- Er3GaS6 [Cmc21]: r2SCAN, of the electrons alone, at long wavelengths birefringence 0.059, optical refractive index 2.465
- NaDyO2 [I41/amd]: HSE06 (remark: 4f levels left out) computed Eg (direct) 5.74 eV
- KDyCu6O8 [Pm-3]: r2SCAN+U incompressibility 158 GPa
- Ca₂Sb₂S₅ [P2₁/c]: r2SCAN+rVV10 average volume per atom 25.1 Å3/atom [observed: volume 25.33 Å³/atom (diffraction)]
- CdGa₄P₄S [R3m]: r2SCAN+rVV10 incompressibility 84 GPa
- cubic aluminum monophosphide: Boltzmann equation in r2SCAN+rVV10 coherence fraction κC/(κP + κC) at 300 K from r2SCAN BTE calculations 0.44 %, anisotropy factor κ_lat(max)/κ_lat(min) at T = 300 K from the BTE with the r2SCAN meta-GGA 1.00, lattice thermal conductivity along the least conductive direction at 300 K (BTE, r2SCAN) 105.92 W/(m K), mode-averaged phonon linewidth normalized by frequency at 300 K in r2SCAN with van der Waals corrections 0.3 %, κl,avg (300 K, phonon BTE, r2SCAN) 105.92 W/(m K) [observed: thermal conductivity 0.9 W/(cm K) (300 K)]
- Sc3Fe7B2 [R-3m]: r2SCAN+DMFT at 600 K with a fixed double counting light transmittance τv (metal film, thickness 10 nm, DMFT) 23 %, paramagnetic gap from the DMFT optics calculation 0.0 eV, ratio of DMFT to DFT optical spectral weight up to 0.5 eV 85 %, DMFT absorption coefficient at 5000 nm 31.4 per μm, 5000 nm optical reflectivity within DMFT 86 %, solar absorptance αs of a planar surface (DMFT) 37.4 %
- Y₂Zr₂N₃ [R3̄m]: r²SCAN (remark: the magnetic order is undecided) highest magnetic moment on any atom 0.15 μ_B, volume magnetization μ0M 0.11 T, abs(P(EF)) 3 %, E(lowest non-FM order) − E(FM) 1 meV per magnetic atom
- LiMg₃Cu₈ [R3m]: r2SCAN, from the Fermi surface average plasma frequency ωp 5.68 eV
- Sr₃Al₂As₄ [C2/c]: an optimally tuned hybrid (PBE-based, with a spin-orbit correction) computed difference between the minimum direct gap and the fundamental gap with the optimally tuned hybrid functional 0.00 eV
- LiBSe₂ [I4̄2d]: r2SCAN+rVV10 crystallographic density Dx 4.15 g/cc, energy relative to competing phases 8 meV atom⁻¹, cohesive energy 4.00 eV per atom
- Th₂Tl₃ [P4/m]: Meep, on r2SCAN wire grid polariser extinction ratio (ER) at 365 nm 24.3 dB, wire grid polariser transmission at 365 nm 66 %
- K2BaO2 [P-3m1]: r2SCAN+rVV10 total magnetic moment per atom 0.00 μB/atom
- Zr3Ni3Sb4 [I-43d]: PBEsol shear modulus 74 GPa, modulus of elasticity 187 GPa
- tetragonal strontium disilicide: r²SCAN r2SCAN London penetration depth λL in the clean limit, including any SOC correction 64 nm, coherence length ξ of the defect-free superconductor from r2SCAN, with any correction for spin-orbit interaction 2166 nm, λ⟨ω²⟩ 264 meV², r2SCAN logarithmically averaged phonon energy ħω_log, with the spin-orbit coupling correction if any 21.1 meV
- CaWO4 [I41/a]: Boltzmann equation in r2SCAN+U wave-like tunneling fraction of the lattice thermal conductivity at 300 K from the Boltzmann transport equation with r2SCAN+U 13.33 %, ratio of maximum to minimum directional lattice thermal conductivity at 300 K from the Boltzmann transport equation with r2SCAN+U 1.12, lattice thermal conductivity along the least conductive direction at 300 K (BTE, r2SCAN+U) 2.56 W/(m K), r2SCAN+U BTE mode-averaged phonon linewidth normalized by frequency at 300 K 2.82 %, average lattice thermal conductivity at 300 K from the Boltzmann transport equation with r2SCAN+U 2.77 W/(m K) [observed: thermal conductivity 4.6 W/(m K) (single crystal)]